Computed values

Formula & Space group & System & Theory & Remark & Result & experiment \\
\hline
GeO2 & C2221 & - & PBEsol & - & volume per atom 16.4 Å^3/atom & GeO2 (P42/mnm): volume 9.20 Å³/atom (diffraction) \\
(100) Zr4TiC5 surface & C2/m & 14.2 Å slab & r2SCAN & - & theoretical bandgap 0.00 eV & - \\
BaPbS2 & R-3m & - & SevenNet-0 (machine-learned potential) & - & polycrystalline shear modulus in the Voigt-Reuss-Hill approximation 21.49 GPa; Young's modulus (Voigt–Reuss–Hill average) 55.96 GPa; C11 75.07 GPa; C12 32.90 GPa; C13 36.14 GPa; C33 64.52 GPa & - \\
TiMo3 & Pm-3n & Ta_Mo, site fraction 1/24 & PET-OMat-S (machine-learned potential) & - & substitutional energy -0.02 eV & - \\
HfTiBN & R3m & - & MS2 & doubtful: it includes the strain energy of another functional's geometry & heat of formation -1.17 eV per atom & - \\
BiSbBr6 & R3 & two-dimensional structure, thickness 1 layer & PBE0@PBE & - & theoretical direct band gap 4.101 eV & - \\
InAlGa2P4 & Cm & (010) surface, 5.9 Å film & PBE & - & theoretical direct band gap 1.174 eV & - \\
SnMoO5 & Pmc2_1 & - & PBEsol & - & polycrystalline transverse sound velocity 1.646 km/s; elastic Debye temperature θ_D 215.1 K & - \\